Within r2SCAN+D3(BJ), HfMoO8W (P3m1) (remark: doubtful: the cell and its end members may not have kept one structure) is found to have an enthalpy of mixing ΔH_mix from the P-3m1 end members HfW2O8 and HfMo2O8 of 0.257 meV atom⁻¹.
Within HSE12s, ordered LaSn0.25Ge0.75 (Cm) ((010) in-plane biaxial strain of -1%) is found to have a calculated band gap of 0.00 eV.
MnCuZn6 (P4/mmm) was studied in LDA (VWN), where its density of states N(E) averaged over approximately EF ± 0.2 eV equals 0.345 states/eV per atom, its electron spin polarization in an energy window around EF equals -24.75 % and its largest local spin magnetic moment μ_spin equals 2.963 μ_B.
Ba3O9Sc4 (R-3) was studied in r2SCAN+rVV10, where its calculated band gap equals 4.08 eV.
Within r2SCAN, AlGaSe4Sr (Ama2) (in the BaAlGaSe4 lattice) is found to have a lowest zone-center optical phonon frequency (negative if imaginary) of 34.11 cm-1, a one-third of the trace of the high-frequency dielectric tensor of 4.946 and a directionally averaged long-wavelength refractive index of 2.224.
Within PET-OMAD-S (machine-learned potential), AlGe4La4Pt3 (C2) is found to have a transverse wave speed cT in a polycrystalline solid of 1.973 km/s and a Debye temperature ΘD from the average sound velocity of 233.0 K.
Within r2SCAN, Fe4GaZn (P-1) is found to have a net magnetic moment μ of 1.62 μ_B/atom.
InScAl3Sb5 (Imm2) was studied in LDA (remark: doubtful: it includes the strain energy of another functional's geometry), where its ΔHf equals -0.14 eV/atom.
Within rVV10, SSe5Sn2Zr (P3m1) is found to have a calculated band gap of 0.36 eV.
BaCa2O8Ta2 (R3m) was studied in WC, where its me* equals 0.45 m0.
GeSiTa (P3212) was studied in LDA, where its volume per atom equals 14.8 Å³ per atom.
Within PBEsol, Ag2Cu3In (P-62m) is found to have a lowest zone-center optical phonon frequency (negative if imaginary) of 92.38 cm-1, a phonon contribution to the basal-plane electrical resistivity at room temperature of 7.701 uOhm cm, a c-axis electron-phonon resistivity at room temperature of 5.777 uOhm cm, a λ of 0.335 and an electron mean free path λ (300 K) of 14.59 nm.
BaAg2HfSe2S2 (C2) was studied in HSE06, where its calculated band gap equals 1.62 eV.
CdMg2O6Zn3 (P3m1) (+1.6% biaxial strain parallel to (10-10), zero out-of-plane strain) was studied in PBEsol, where its calculated band gap equals 1.14 eV.
AlCuNbW (Pmm2) was studied in r2SCAN+SOC, where its density of states N(E) averaged over approximately EF ± 0.2 eV equals 0.621 states/eV per atom and its average electron speed at the Fermi level equals 3.193 10⁵ m/s.
Within r2SCAN, Ba3S6Ti2 (I4/mmm) ((001) in-plane biaxial strain of -1%) (remark: doubtful) is found to have a strain-induced change in total energy of 2.144 meV atom⁻¹ and an average in-plane normal stress (+ tensile, − compressive) of -1.420 GPa.
CuTaTi (P4/nmm) was studied in GAM, where its lowest zone-center optical phonon frequency (negative if imaginary) equals 109.8 cm-1.
Within SevenNet-0 (machine-learned potential), CaIn3Zn (I4mm) (remark: without LO-TO splitting) is found to have a highest-frequency Γ mode without LO–TO splitting of 180 cm-1.
Sr4AsSe2I (P2/m) was studied in PET-OMat-S+D3(BJ) (machine-learned potential), where its Debye temperature ΘD from the average sound velocity equals 234.8 K.
CuGaRh2 (Fm-3m) (in the Rh2CuSn lattice) was studied in PBEsol, where its density of states N(E) averaged over approximately EF ± 0.2 eV equals 1.143 states/eV per atom, its average electron speed at the Fermi level equals 3.100 10⁵ m/s, its orientationally averaged unscreened plasma frequency equals 5.504 eV and its ρ0λ averaged over transport directions equals 7.830 10⁻¹⁶ Ω m².
2H delafossite AlCuO2 was studied in SCAN, where its volume per atom equals 9.9 Å³ per atom. As measured, it has a volume of 9.99 Å³/atom (diffraction).
Within OFR2, Ga4MgPt2Sr (Amm2) is found to have a calculated band gap of 0.00 eV.
ordered Nb2Te0.25S0.75 (I4mm) was studied in r2SCAN+D3(BJ), where its ΔHf equals -0.70 eV/atom.
ordered Cs0.5Li0.5I (P4/nmm) (-1.5% uniaxial strain parallel to [001]) was studied in r2SCAN, where its volume per atom equals 41.6 Å³ per atom.